{"compound": "LaRhTe", "space_group": "F-43m", "method": "GGA-PBE", "average volume per atom [A^3/atom]": 25.8}
{"compound": "KB2F7", "space_group": "C2", "method": "GGA-PBE", "average volume per atom [A^3/atom]": 19.9}
{"compound": "BaHfSiO5", "space_group": "C2/c", "method": "r²SCAN", "average volume per atom [A^3/atom]": 14.2}
{"compound": "Rb2SrBr4", "space_group": "I4/mmm", "method": "r2SCAN+rVV10", "average volume per atom [A^3/atom]": 42.2}
{"compound": "MgPdTe", "space_group": "F-43m", "method": "r2SCAN+rVV10", "average volume per atom [A^3/atom]": 21.2}
{"compound": "MgCuBe", "space_group": "P4_122", "method": "r²SCAN", "average volume per atom [A^3/atom]": 12.7}
{"compound": "Mn2ScOsO6", "space_group": "R3", "method": "r2SCAN+U", "average volume per atom [A^3/atom]": 11.3}
{"compound": "Pd3Zn4", "space_group": "P-1", "method": "r²SCAN", "average volume per atom [A^3/atom]": 14.0}
{"compound": "Cs2AgAu", "space_group": "R-3m", "method": "r2SCAN+rVV10", "average volume per atom [A^3/atom]": 48.2}
{"compound": "Mn2Co2NiSn", "space_group": "P-3m1", "method": "GGA-PBE", "average volume per atom [A^3/atom]": 13.2}
{"compound": "Re2Be", "space_group": "I4/mmm", "method": "GGA-PBE", "average volume per atom [A^3/atom]": 12.8}
{"compound": "Lu2O3 (lutetium oxide)", "space_group": "R-3c", "method": "HSE", "average volume per atom [A^3/atom]": 13.7, "experiment": "Lu2O3 (I213): volume 13.94 Å³/atom (diffraction)"}